Compound	Space group	Case	Functional	Calculated band gap Eg [eV]	measured
Ti3MoIr2	Cmmm	+1% biaxial strain in the (001) plane	HISS	0.0	-
2H-WS2	-	-	GW (G0W0 from r²SCAN)	1.5	band gap 1.4 eV (layered van der Waals crystal, 300 K, ionic liquid-gated ambipolar transistor transfer curves)